| crystal | symmetry | case | theory | remark | result | observed |
|---|---|---|---|---|---|---|
| Zr₃W₂ | I4/mmm, No. 139 | uniaxial [001] strain of -1.6% | r²SCAN | - | mean atomic volume 19.7 A^3/atom | - |
| Hf2NbSb | P4/mmm | - | rSCAN | - | near-Fermi-level density of states (DOS, window half-width ≈ 0.2 eV) 0.579 states/eV per atom; mean magnitude of the group velocity on the Fermi surface 4.523 10⁵ m/s | - |
| ZrSeTe | I212121 | +1% uniaxial strain along [010], other dimensions held | evGW0@r2SCAN | - | calculated electronic band gap 2.36 eV | - |
| ZrPtSe₃Te | Cm, No. 8 | at a pressure of 1.5 GPa | r2SCAN+rVV10 | - | mean atomic volume 24.4 A^3/atom | - |
| inverse perovskite Sr₃GeO | Pnma, No. 62 | uniaxial [010] strain of +2.4% | PBEsol | - | strain energy 3.616 meV/atom; uniaxial stress σ (positive in tension) 1.889 GPa | - |
| Ba₂ZrS₂Te₂ | I4/mmm, No. 139 | - | r²SCAN | doubtful: the gap is so narrow that the bands may be inverted | electron band mass 0.30 mₑ | - |
| Ti₃Ru | Fm3̄m, No. 225 | at a pressure of 10 GPa | SCAN | - | near-Fermi-level density of states (DOS, window half-width ≈ 0.2 eV) 0.781 states/eV per atom; mean magnitude of the group velocity on the Fermi surface 4.074 10⁵ m/s; spin polarisation in the vicinity of the Fermi level -12.21 %; maximum spin magnetic moment on a single atom 1.350 μ_B | - |
| VSb₃Te₈ | R3̄m, No. 166 | - | r2SCAN+D3(BJ) | - | formation energy per atom -0.15 eV per atom | - |
| Ag₂CdSiTe₄ | Ama2, No. 40 | - | r²SCAN | - | formation energy per atom -0.12 eV per atom | - |
| AgAlTiSe₄ | I4̄, No. 82 | - | r²SCAN | - | mean atomic volume 26.5 A^3/atom | - |
| Fe₇Pt | I4/mmm, No. 139 | - | PBEsol | - | mean atomic volume 11.8 A^3/atom | - |
| CaIn | Pm3̄m, No. 221 | in the CaLi lattice | WC+SOC | - | near-Fermi-level density of states (DOS, window half-width ≈ 0.2 eV) 0.546 states/eV per atom; mean magnitude of the group velocity on the Fermi surface 8.426 10⁵ m/s | - |
| TiCo₂Sn | P4/mmm, No. 123 | under biaxial strain of +0.5% in the (001) plane | r²SCAN | - | calculated electronic band gap 0.00 eV | - |
| CsGdO₂ | P6₃/mmc, No. 194 | under biaxial strain of +3% in the (0001) plane | HSE06 | - | maximum spin magnetic moment on a single atom 6.846 μ_B | - |
| RbCrS₂O₈ | P3̄, No. 147 | applied [0001]–[11̄00] shear of +3.6% | PBEsol+DMFT | - | calculated electronic band gap 2.77 eV | - |
| HfNbS₂Te₂ | P3m1, No. 156 | - | r2SCAN+rVV10 | - | formation energy per atom -1.11 eV per atom | - |
| VTaS₄ | P2/c, No. 13 | - | HISS | - | mean atomic volume 18.6 A^3/atom | - |
| ordered HgS₀.₂₅Se₀.₇₅ | C2/m, No. 12 | - | PBEsol | - | calculated electronic band gap 0.00 eV | - |
| Sc₂In₂GaN₅ | R3m, No. 160 | at a pressure of 20 GPa | PBEsol | - | mean atomic volume 10.5 A^3/atom | - |
| SrFeHgGa2 | P4/mmm | - | SevenNet-0 (machine-learned potential) | not the ground state | lowest zone-center optical phonon frequency (negative if imaginary) -45.90 cm⁻¹ | - |
| Zr2PdCu | P4/mmm | +1% uniaxial strain along [110] | LDA | - | near-Fermi-level density of states (DOS, window half-width ≈ 0.2 eV) 1.100 states/eV per atom; mean magnitude of the group velocity on the Fermi surface 3.302 10⁵ m/s | - |
| YSc₂Te₃ | P3̄m1, No. 164 | - | LAK | - | near-Fermi-level density of states (DOS, window half-width ≈ 0.2 eV) 0.670 states/eV per atom | - |
| ScCuNiGe₂ | I4̄m2, No. 119 | - | PBEsol | - | reflectivity at 589 nm 47.45 %; optical constant n at 589 nm 2.783; absorption index k at 589 nm 2.622; optical constant n at 193 nm 1.643; absorption index k at 193 nm 2.378 | - |
| ZrVSi₂O₇ | C2, No. 5 | ferromagnetic (001) sheets with alternating magnetization | r²SCAN | - | calculated electronic band gap 1.54 eV | - |
| scandium dioxide | C2/m, No. 12 | - | HSE06 | - | calculated electronic band gap 5.23 eV | - |
| Sr3LiPd3 | Cmcm | - | HSE06 | - | calculated electronic band gap 0.00 eV | - |
| C₃H₃N₇O₃ | P1̄, No. 2 | - | LDA | - | harmonic average of the effective mass of holes over crystal directions 4.536 mₑ | - |
| SrPdNi4 | P-6m2 | - | PET-OMat-S (machine-learned potential) | - | G_Hill 51.51 GPa; VRH Young's modulus 133.5 GPa; c11 157.6 GPa; c12 68.97 GPa; c13 80.98 GPa; c33 216.8 GPa | - |
| Ir₂HgGa | Fm3̄m, No. 225 | - | LAK | doubtful | reflectivity at 589 nm 48.94 %; optical constant n at 589 nm 2.588; absorption index k at 589 nm 2.721 | - |
| Sr₃Bi₂O₄Te₂ | R3̄m, No. 166 | - | PBEsol | doubtful: it includes the strain energy of another functional's geometry | formation energy per atom -1.67 eV per atom | - |
| Sc₂MnNi | P4/mmm, No. 123 | - | PBEsol | - | near-Fermi-level density of states (DOS, window half-width ≈ 0.2 eV) 0.962 states/eV per atom; mean magnitude of the group velocity on the Fermi surface 2.910 10⁵ m/s; spin polarisation in the vicinity of the Fermi level -46.01 %; G_Hill 48.71 GPa; VRH Young's modulus 123.8 GPa; c11 167.7 GPa | - |
| carbon dioxide | Pa3̄, No. 205 | at a pressure of 2 GPa | r2SCAN+D3(BJ) | without LO-TO splitting | highest Γ-point phonon frequency 2406 cm⁻¹ | CO2 (alpha-CO2 (cubic), Pa-3): highest zone-centre phonon 2344 cm⁻¹ (film, 65 K, infrared transmission spectroscopy) |